Calculated properties

Crystal & Symmetry & Case & Functional & Remark & Result & experiment \\
\hline
cubic perovskite RbMgF3 & Pm-3m & - & GGA-PBEsol & doubtful & hole effective mass (harmonic mean over directions) 2.465 m0 & - \\
Mo₃RuCo₂Si₃ & #156 & - & PET-OMat-S (machine-learned potential) & without LO-TO splitting & maximum zone-center phonon frequency (no LO-TO splitting) 323 cm^-1 & - \\
KMgLaMoO₆ & #216 & - & PET-OMat-S+D3(BJ) (machine-learned potential) & - & volume per atom 12.3 Å³ per atom & - \\
WNbS₃Se & - & 2D sheet, uniaxial strain of -1.5% in the sheet plane, transverse to the shortest primitive vector & GGA-PBE & doubtful & workfunction 5.80 eV & - \\
Ho₂CoGeSi₃ & #63 & - & GGA-PBE & - & E_f -0.55 eV atom⁻¹ & - \\
germanium telluride & - & 2D sheet & GGA-PBEsol & - & conduction band minimum below the vacuum level 3.48 eV & - \\
Cu₃Ni₃In₂Sb₂ & #25 & biaxial ε_∥ = -1.2%, (001) plane & GGA-PBEsol & - & strain energy E_s 2.599 meV/atom; mean in-plane stress (negative in compression) -2.007 GPa & - \\
CaZrMn₂Co₂ & #44 & biaxial ε_∥ = +1%, (001) plane & GGA-PBEsol & - & cell length a 5.029 Å; b lattice parameter 5.109 Å; c-axis lattice parameter 6.766 Å; D_calc 6.858 g/cm3; average nearest-neighbor distance 2.568 Å; minimum first-shell distance around Zr 2.791 Å & - \\
HfSi₂N₄ & #74 & constrained to the GeSi₂N₄ lattice & r²SCAN & - & electron band mass 0.37 m0 & - \\
Pb₂BiNbO₆ & #25 & - & HSE06@PBE & - & theoretical E_g 2.30 eV & - \\
SiSn & #194 & - & DFT-LDA & - & volume per atom 21.6 Å³ per atom & - \\
SnSSe & - & 2D sheet & GGA-PBEsol & doubtful: it includes the strain energy of another functional's geometry & E_f -0.38 eV atom⁻¹ & - \\
W₇Mo & #115 & under uniaxial strain of +2% in the [110] direction & r²SCAN & doubtful & density of states within about 0.2 eV of the Fermi energy 0.346 states/eV per atom & - \\
wurtzite CuCl & P63mc & -1.6% uniaxial strain along [1-100] & GFN1-xTB (tight binding) & - & electron band mass 0.40 m0 & unstrained CuCl (F-43m): electron mass = 0.5 m_e (quoted handbook value) \\
Sc₂AlIn₃N₆ & #1 & external pressure of 7.5 GPa & GGA-PBEsol & - & volume per atom 13.6 Å³ per atom & - \\
La₃AgGeS₇ & #173 & biaxially strained by +2% in the (0001) plane, cell otherwise fixed & r²SCAN & - & hole effective mass (harmonic mean over directions) 1.140 m0; strain energy E_s 7.746 meV/atom; mean in-plane stress (negative in compression) 2.655 GPa & - \\
Pb₃S₂Se & #139 & - & HSE06@PBE & - & theoretical E_g 0.73 eV & - \\
calcium ferrite & #63 & uniaxial strain ∥ [001]: +2%, transverse dimensions constant & rigid-ion Morse (force field) & - & strain energy E_s 4.029 meV/atom; σ (uniaxial, tension positive) 6.137 GPa & - \\
w-aluminum nitride & - & uniaxial strain ∥ [0001]: +1.6%, transverse dimensions constant & r²SCAN & - & theoretical direct band gap 4.866 eV & unstrained AlN (wurtzite, P63mc): band gap = 6.2 eV (298 K) \\
MoAg & Cmmm & -2.4% uniaxial strain along [100] & GGA-PBEsol & without LO-TO splitting & maximum zone-center phonon frequency (no LO-TO splitting) 211 cm^-1 & - \\
D022 TaPd3 & I4/mmm & - & GGA-PBE & - & volume per atom 15.6 Å³ per atom & volume = 15.01 Å³/atom (diffraction) \\
RuW7 & Im-3m & +1.6% uniaxial strain along [111], other dimensions held & GGA-PBEsol & - & density of states within about 0.2 eV of the Fermi energy 0.706 states/eV per atom; strain energy E_s 5.910 meV/atom; σ (uniaxial, tension positive) 7.785 GPa & - \\
LaScO3 & P3m1 & - & SevenNet-l3i5+D3(BJ) (machine-learned potential) & doubtful: the cell is unstable against strain in DFT & elastic modulus C11 168.9 GPa; elastic modulus C12 148.7 GPa; elastic modulus C13 73.87 GPa; elastic modulus C33 126.5 GPa; elastic modulus C44 56.09 GPa & - \\
HfRuTiN3 & P3m1 & - & DFT-LDA & - & theoretical E_g 0.00 eV & - \\
TiAuAg2 & P4/mmm & - & GGA-PBE & - & density of states within about 0.2 eV of the Fermi energy 0.699 states/eV per atom; mean Fermi velocity ⟨v_F⟩ 3.157 10⁵ m/s; spin polarisation of the electronic states near the Fermi level 24.13 %; largest local spin magnetic moment μ_spin 0.745 μB & - \\
GeO2 & C2/c & - & HSE06@PBE & - & theoretical E_g 5.23 eV & GeO2 (rutile, P42/mnm): band gap = 4.68 eV (10 K, optical absorption) \\
W₂MoS₆ & - & 2D sheet, uniaxial Δa/a_0 = +1.2%, with a the shortest lattice vector & GGA-PBEsol & - & conduction band minimum below the vacuum level 4.05 eV & - \\
antiperovskite Co₃SnC & - & biaxial ε_∥ = +1.2%, (001) plane & DFT-LDA & - & magnetic moment 0.19 Bohr magnetons per atom & - \\
WMoSe₂Te₂ & #187 & under uniaxial strain of +1.5% in the [1-100] direction & PBE+rVV10L & - & electron band mass 0.47 m0 & - \\
AlB3P4 & P-43m & +1% uniaxial strain along [111] & B3PW91 & - & theoretical direct band gap 2.208 eV & - \\
beryllium sulfide & #194 & - & HSE06@PBE & - & theoretical E_g 2.32 eV & BeS (F-43m): band gap = 5.5 eV \\
HfTiGeSi3 & C2 & -1.2% biaxial strain in the (001) plane & PET-MAD-S 1.6 (machine-learned potential) & - & volume per atom 15.2 Å³ per atom & - \\